Calculated properties

PET-MAD-S 1.6 (machine-learned potential) run on monoclinic CaSbO₂Cl (space group P2₁/m, #11) finished: volume = 19.2 Å³/atom
DFT-HSE06 run on tetragonal Mg₂CuAlSe₄ (space group I4̄2m, #121), ε_biax = -3% in the (100) plane finished: volume = 23.6 Å³/atom
rev-vdW-DF2 run on rhombohedral ordered Sn₀.₅Ge₀.₂Si₀.₃ (space group R3m, #160), at a pressure of 2 GPa finished: volume = 27.9 Å³/atom
PET-OMAD-S (machine-learned potential) run on orthorhombic RhAl (space group Cmme, #67) finished: volume = 13.6 Å³/atom
DFT-r2SCAN run on tetragonal Tl₂HSCl (space group P4mm, #99) finished: volume = 25.0 Å³/atom
MACE-MPA-0 (machine-learned potential) run on ScZn2SbSO5 (space group P1) finished: volume = 12.8 Å³/atom
DFT-HSE06 run on tetragonal MoFe₃Si₂ (space group P4/mmm, #123), uniaxially strained by -0.8% along [001] finished: volume = 10.8 Å³/atom
PET-OMAD-S+D3(BJ) (machine-learned potential) run on tetragonal InO (space group I4/mmm, #139), ε_biax = -1% in the (001) plane finished: volume = 17.7 Å³/atom
BEEF-vdW run on tetragonal ordered CoGa₀.₅Al₀.₅ (space group P4/mmm, #123) finished: volume = 11.8 Å³/atom
BEEF-vdW run on tetragonal ZrWCoSi₂ (space group I4̄m2, #119), ε_biax = +3% in the (110) plane finished: volume = 16.0 Å³/atom
Hartree-Fock run on c-Zr₃N₄, ε_biax = -2% in the (001) plane finished: volume = 11.5 Å³/atom; vs experiment: unstrained Zr3N4 (I-43d): volume 10.94 Å³/atom (diffraction)
revPBE0 run on monoclinic CaCdVO₄ (space group Cm, #8) finished: volume = 13.8 Å³/atom
PET-OMat-S (machine-learned potential) run on chalcopyrite ZnSnP2 (space group I-42d), at 2 GPa finished: volume = 22.5 Å³/atom
PET-MAD-S 1.6 (machine-learned potential) run on cubic Zn₆Ag₂B (space group Fm3̄m, #225) finished: volume = 14.5 Å³/atom
DFT-r2SCAN run on trigonal SrRu₂O₆ (space group P3̄1m, #162), ε_biax = +0.8% in the (101̄0) plane finished: volume = 13.7 Å³/atom
PET-OMAD-S+D3(BJ) (machine-learned potential) run on monoclinic ordered Sn₀.₅Ge₀.₅Se₂ (space group C2/m, #12) (remark: doubtful: it relaxed to a cell whose proportions differ from the given one's by over 8%) finished: volume = 21.9 Å³/atom
DFT-HSE06 run on monoclinic ordered Cu₂ZnSi₀.₅Ge₀.₅S₄ (space group Pm, #6) finished: volume = 18.6 Å³/atom
DFT-PBEsol run on rhombohedral LaNiAl₄Ge₂ (space group R3̄m, #166) finished: volume = 19.2 Å³/atom
DFT (LDA) run on K2Na2PbO4 (space group C2/m) finished: volume = 16.3 Å³/atom
PET-MAD-S 1.6+D3(BJ) (machine-learned potential) run on trigonal CsK₂I₃ (space group P3̄m1, #164) finished: volume = 46.9 Å³/atom
PET-OMat-S (machine-learned potential) run on monoclinic ordered ZnS₀.₆Te₀.₄ (space group C2, #5), uniaxially strained by -3% along [010] finished: volume = 23.4 Å³/atom
DFT-r2SCAN run on tetragonal Rb₄GaBr₅ (space group I4, #79) finished: volume = 39.7 Å³/atom
r2SCAN+D3(BJ) run on Ba2MgS2Cl2 (space group I4/mmm) finished: volume = 27.3 Å³/atom
DFT-HSE06 run on trigonal Al₃BN₃P (space group P3m1, #156) finished: volume = 10.9 Å³/atom
TM run on monoclinic GeHf₃O₈ (space group P2/m, #10) finished: volume = 11.7 Å³/atom
GFN1-xTB (tight binding) run on orthorhombic ZrMoS₄ (space group Pmmn, #59) (remark: doubtful: it relaxed to a cell whose proportions differ from the given one's by over 8%) finished: volume = 19.5 Å³/atom
r2SCAN-L run on rhombohedral KTlBa₂Br₆ (space group R3, #146) finished: volume = 42.2 Å³/atom
TM run on cubic ScAgCd₂ (space group Fm3̄m, #225) finished: volume = 19.3 Å³/atom
DFT-PBEsol run on rhombohedral MgB₂SiO₆ (space group R3̄, #148) finished: volume = 8.2 Å³/atom
WC run on orthorhombic ScO₂ (space group Immm, #71) finished: volume = 10.8 Å³/atom
MACE-MPA-0 (machine-learned potential) run on Li2ScGaTe4 (space group I-4) finished: volume = 32.6 Å³/atom
MEAM (force field) run on VPt3 (space group Pm-3m), +3% uniaxial strain along [001] finished: volume = 14.5 Å³/atom; vs experiment: unstrained VPt3 (Pm-3m): volume 14.49 Å³/atom (diffraction)